Q: What does r²SCAN+rVV10 give for GeO [P4/nmm, No. 129] (P = 1 GPa) (remark: without LO-TO splitting)?
A: The top optical phonon is 526 cm⁻¹.

Q: What does DFT (LDA) give for Ti$_{7}$NiSi$_{8}$ [Pm, No. 6]?
A: The density of states within about 0.4 eV of the Fermi level is 0.600 states/eV per atom.

Q: What does DFT (LDA) give for Pb5Ge7 [C2] (remark: doubtful: it includes the strain energy of another functional's geometry)?
A: The energy of formation is 0.21 eV per atom.

Q: What does DFT-PBE give for Ni2GeSi [Pmn21] (+3% biaxial strain in the (001) plane)?
A: The density of states within about 0.2 eV of the Fermi level is 0.275 states/eV per atom.

Q: What does vdW-DF-cx give for LuInN$_{2}$ [P4/mmm, No. 123]?
A: The density of states within about 0.2 eV of the Fermi level is 0.044 states/eV per atom.

Q: What does non-SCC DFTB (tight binding) give for SiO$_{2}$ [Cc, No. 9] (-4.5% uniaxial deformation along [100]) (remark: doubtful)?
A: The energy relative to the unstrained cell is 4.489 meV/atom and the uniaxial stress, positive in tension is -2.502 GPa.

Q: What does DFT-PBEsol give for FePtNi$_{6}$ [Fm-3m, No. 225] (-3% uniaxial deformation along [111])?
A: The theoretical band gap is 0.00 eV.

Task: estimate the DFT-PBEsol result for 4H-SiC (P = 6 GPa).
Answer: theoretical smallest direct gap 3.259 eV
As measured, SiC (cubic, F-43m) at ambient pressure has a smallest direct gap of 6.0 eV (300 K).

Task: estimate the PET-OMAD-S (machine-learned potential) result for TaNbC$_{2}$ [R-3m, No. 166] (-0.75% uniaxial deformation along [1-100]).
Answer: volume 11.0 Å³ per atom

Q: What does PET-OMat-S (machine-learned potential) give for Bi$_{3}$SbS$_{2}$Te$_{4}$ [Cm, No. 8] (+1.12% [100]/[010] shear strain) (remark: doubtful: it relaxed to a cell whose proportions differ from the given one's by over 8%)?
A: The energy relative to the unstrained cell is -0.026 meV/atom and the shear stress is -0.002 GPa.

Task: estimate the DFT-PBEsol result for WV$_{3}$C$_{4}$ [P-3m1, No. 164].
Answer: density of states within about 0.2 eV of the Fermi level 0.843 states/eV per atom

Q: What does DFT-PBE give for MnCoB$_{2}$ [Pmn2$_{1}$, No. 31] (-1.2% uniaxial deformation along [001])?
A: The net moment is 0.49 μB per atom.
Measurements on unstrained Co0.5Mn0.5B (alloy, Pnma) find a saturation moment per atom of 0.4245 μB (VSM).

Task: estimate the SevenNet-l3i5 (machine-learned potential) result for TaWMo2As4 [P-6m2].
Answer: lowest optical phonon at the zone centre (negative if imaginary) -129.4 cm⁻¹

Q: What does DFT-PBEsol give for Na2SiO3 [Cmc21] (+2% biaxial strain in the (010) plane, other dimensions held)?
A: The mean electron mass is 0.46 electron masses.

Task: estimate the GFN1-xTB (tight binding) result for rock-salt InP.
Answer: volume 20.1 Å³ per atom
As measured, InP (F-43m) has a volume of 25.03 Å³/atom (diffraction).

Task: estimate the PET-OMAD-S (machine-learned potential) result for PtPb$_{4}$ [P4/nbm, No. 125] (P = 1.5 GPa).
Answer: volume 26.1 Å³ per atom
Experiment gives PtPb4 (P4/nbm) at ambient pressure a volume of 26.55 Å³/atom (diffraction).

Task: estimate the PBE+SOC result for hexagonal delafossite ScCuO$_{2}$ (P = 3 GPa).
Answer: mean electron mass 1.08 electron masses

Q: What does DFT-PBE give for SrSnO$_{3}$ [Pm-3m, No. 221] (in the BaSnO$_{3}$ lattice)?
A: The Poisson's ratio (Hill average) is 0.215, the longitudinal speed of sound in a polycrystal is 6.016 km/s, the transverse speed of sound in a polycrystal is 3.626 km/s and the elastic Debye temperature is 487.4 K.

Q: What does DFT-PBEsol give for HfTi$_{3}$O$_{8}$ [C222, No. 21] (-2% (001) biaxial strain)?
A: The energy relative to the unstrained cell is 6.599 meV/atom and the mean in-plane stress, positive in tension is -4.211 GPa.

Q: What does DFT-PBEsol give for CSn3 [Pm]?
A: The density of states within about 0.4 eV of the Fermi level is 0.385 states/eV per atom.

Task: estimate the rSCAN result for Al4PAs3 [P-43m].
Answer: volume 22.3 Å³ per atom

Q: What does SevenNet-l3i5 (machine-learned potential) give for tetragonal spinel LiZnNbO$_{4}$?
A: The volume is 11.5 Å³ per atom.
Measurements on LiZnNbO4 (P4322) find a volume of 11.09 Å³/atom (diffraction).

Task: estimate the GW (G₀W₀@PBE) result for ZrPtS$_{4}$ [P2/m, No. 10] (+1% uniaxial deformation along [001]).
Answer: theoretical band gap 1.24 eV

Q: What does WC give for Mg$_{5}$S$_{4}$Se [Cm, No. 8]?
A: The theoretical smallest direct gap is 2.895 eV.